Computed values

Crystal; Symmetry; System; Theory; Remark; Result; experimental value
MgZn2V2O8; C2/m; -; DFT (LDA); -; enthalpy of formation -2.54 eV atom⁻¹; -
Nb2PdAl3(10-10) surface; P63/mmc; 4.5 Å film; DFT-PBEsol; -; γ_surf 2.20 J m⁻²; -
K4PtP2; R-3m; -; BEEF-vdW; -; electronic density of states near the Fermi level (within about 0.4 eV) 0.662 states/eV per atom; -
Cu2HgSiS2Se2; C2; B_Si defect, 1 in 4; DFT-HSE06; -; "calculated maximum gap around the Fermi energy 1.223 eV; calculated E_LUMO − E_HOMO 0.000 eV"; -
LaSO; Cmce; -; DFT-r2SCAN; -; cell volume per atom 19.5 Å³ per atom; volume 19.43 Å³/atom (diffraction)
Zr2FePd; P4/mmm; -; PET-OMat-S (machine-learned potential); doubtful: it relaxed to a cell whose proportions differ from the given one's by over 8%; bulk elastic modulus 126 GPa; -
HfZr2TiN4; I-4m2; -; r²SCAN+rVV10; -; electronic density of states near the Fermi level (within about 0.4 eV) 0.391 states/eV per atom; -
BaNi2Si; Pmmn; -; PBEsol+DMFT; -; calculated energy band gap 0.00 eV; -